{"compound": "ordered Sn0.375Ge0.625Se0.625Te0.375", "space_group": "Pm", "method": "rVV10", "lattice constant a [Å]": 9.261, "lattice constant b [Å]": 4.175, "lattice constant c [Å]": 11.81}
{"compound": "PtSeTe", "space_group": "P-3m1", "method": "rev-vdW-DF2", "density of states within about 0.2 eV of the Fermi level [states/eV per atom]": 0.361}
{"compound": "(010)-oriented PuNiC2 surface", "space_group": "Amm2", "system": "4.5 Å film", "method": "PBEsol+SOC", "work function [eV]": 3.70}
{"compound": "C54-TiSi2", "method": "PET-MAD-S 1.6 (machine-learned potential)", "volume [Å³/atom]": 13.9, "experiment": "volume 14.14 Å³/atom (diffraction)"}
{"compound": "Al4TiGeO10", "space_group": "Amm2", "method": "MACE-MPA-0+D3(BJ) (machine-learned potential)", "shear modulus (Hill average) [GPa]": 100.1, "Young's modulus (Hill average) [GPa]": 256.6, "Poisson's ratio (Hill average)": 0.282}
{"compound": "Ge2Si7C", "space_group": "R3m", "method": "DFT (r2SCAN)", "lattice constant a [Å]": 3.744, "lattice constant c [Å]": 46.00}
{"compound": "Cu3AgHg2Sn2Te8", "space_group": "C2", "method": "PET-MAD-S 1.6 (machine-learned potential)", "transverse speed of sound in a polycrystal [km/s]": 1.586, "elastic Debye temperature [K]": 168.2}
{"compound": "MoPd9Ag2", "space_group": "P4/mmm", "system": "In dopant on an Ag site (In_Ag), 1 in 4", "method": "DFT (r2SCAN)", "density of states within about 0.4 eV of the Fermi level [states/eV per atom]": 0.846}
{"compound": "(100)-oriented Ir4Ni surface", "space_group": "I4/m", "system": "6.0 Å film", "method": "hybrid DFT (HSE06)", "remark": "doubtful: it includes the strain energy of another functional's geometry", "surface energy [J/m2]": 3.53}
{"compound": "Ba2As", "space_group": "Fm-3m", "method": "DFT (r2SCAN)", "lattice constant a [Å]": 7.848}
{"compound": "Hf2MoPd", "space_group": "Fm-3m", "method": "DFT (r2SCAN)", "volume [Å³/atom]": 17.8}
{"compound": "(010)-oriented Na6CdGe2 surface", "space_group": "C2/m", "system": "10.4 Å film", "method": "DFT (PBEsol)", "surface energy [J/m2]": 0.42}
{"compound": "ordered PbS0.875Se0.125", "space_group": "Cmmm", "system": "I dopant on a S site (I_S) (site 2 of 3), 1 in 14", "method": "DFT (r2SCAN)", "remark": "doubtful", "substitution energy [eV]": 0.95}
{"compound": "Ti5Ru6Sb", "space_group": "Immm", "method": "DFT (r2SCAN)", "remark": "doubtful: the average over energy may be far from the value at the Fermi level itself, and can even change the other way", "density of states within about 0.4 eV of the Fermi level [states/eV per atom]": 0.597}
{"compound": "TiMoN", "space_group": "I41md", "method": "WC", "density of states within about 0.2 eV of the Fermi level [states/eV per atom]": 0.772}
{"compound": "ordered In0.5Al0.5Po", "space_group": "I4/mcm", "method": "DFT (PBEsol)", "elastic constant C44 [GPa]": 20.88, "highest zone-centre vibration of the computed cell [cm⁻¹]": 291.2, "Poisson's ratio (Hill average)": 0.253, "longitudinal speed of sound in a polycrystal [km/s]": 2.638, "transverse speed of sound in a polycrystal [km/s]": 1.518, "elastic Debye temperature [K]": 160.2}